V₂SiMoC₄ [P3m1], (0001) in-plane biaxial strain of -1.5% | SCAN+rVV10 | calculated electronic band gap: 0.0 eV
Na₂AgAsO₄ [I4̄] | rev-vdW-DF2 | calculated electronic band gap: 0.9 eV
wurtz-stannite Ag₂CdSiS₄, strained +2.4% in shear between [010] and [100] | HSE | calculated electronic band gap: 2.2 eV [measured: unstrained Ag2CdSiS4 (Pmn21): band gap 2.56 eV (powder, diffuse reflectance)]
Sr₃Lu₄O₉ [R3] | WC | calculated electronic band gap: 3.2 eV
IrCu2 [P-62m] | r²SCAN | calculated electronic band gap: 0.0 eV
CuIn2PSe2 [I-4m2], at 8 GPa | HSE | calculated electronic band gap: 1.2 eV
BaRhGa [P4/nmm], constrained to the SrRhGa lattice | DFT-LDA | calculated electronic band gap: 0.0 eV
La₂LuScO₆ [P6̄m2] | revPBE0+SOC | calculated electronic band gap: 3.8 eV
Mn2Fe2PdPt [P2/m], on the lattice of Mn2Fe2PdNi | PBEsol+DMFT | calculated electronic band gap: 0.0 eV
Ar [Pm3̄n], P = 1.5 GPa | DFT-LDA | calculated electronic band gap: 8.2 eV [measured: Ar (fcc, Fm-3m) at ambient pressure: band gap 14.15 eV]
SiP [P3̄m1], (0001) in-plane biaxial strain of +0.5% | r2SCAN+D3(BJ) | calculated electronic band gap: 0.6 eV [measured: unstrained SiP (Cmc21): band gap 1.71 eV]
Y₃GaN [Pm3̄m], +1.6% [001] uniaxial strain | HSE | calculated electronic band gap: 0.0 eV
CuTe₂S [Cm], constrained to the AgTe₂S lattice | optB88-vdW | calculated electronic band gap: 0.0 eV
CdHgZn5Se7 [R3m] | CAM-B3LYP | calculated electronic band gap: 3.7 eV
Cs₄SSe [R3̄m] | RS-DDH | calculated electronic band gap: 3.6 eV
CsAgTe [P6̄m2] | r2SCANh | calculated electronic band gap: 1.4 eV
FeRuGa₆ [Pmn2₁] | HSE | calculated electronic band gap: 0.8 eV
BaMg₂Zn [R3m] | HSE | calculated electronic band gap: 0.0 eV
Al₄N₃P [P4̄3m] | HSE | calculated electronic band gap: 0.6 eV
Ag₃Al₂GaO₆ [C2/m] | ωB97X | calculated electronic band gap: 7.7 eV
InLaAg2 [Fm-3m] | GGA-PBEsol | calculated electronic band gap: 0.0 eV
Li₂YO₆I [R3̄], P = 4 GPa | r²SCAN | calculated electronic band gap: 3.9 eV
HfPtAgCu [I4̄m2] | HSE | calculated electronic band gap: 0.0 eV
RhPt₂ [P3̄m1] | HSE | calculated electronic band gap: 0.0 eV
CaTc₂O₈ [P3̄m1] | DFT-LDA | calculated electronic band gap: 3.1 eV
Ag2HgGeS2Te2 [Fmm2], on the lattice of Ag2HgSnS2Te2 | HSE (remark: doubtful) | calculated electronic band gap: 0.4 eV
Mg₃Cd₂HgSe₆ [P3m1] | HSE | calculated electronic band gap: 1.5 eV
ScInN [R3̄m] | HISS | calculated electronic band gap: 0.0 eV
Bi₄SeTe₅ [C2/m] | GW (G₀W₀@HSE06) | calculated electronic band gap: 0.7 eV
CaGa₂S₄ [Cccm] | r²SCAN | calculated electronic band gap: 3.1 eV [measured: CaGa2S4 (orthorhombic, Fddd): band gap 4.2 eV]
Al₂PAs [Pmc2₁] | CAM-B3LYP | calculated electronic band gap: 5.2 eV
Y3Hg2Ga [P4/mmm] | HSE | calculated electronic band gap: 0.0 eV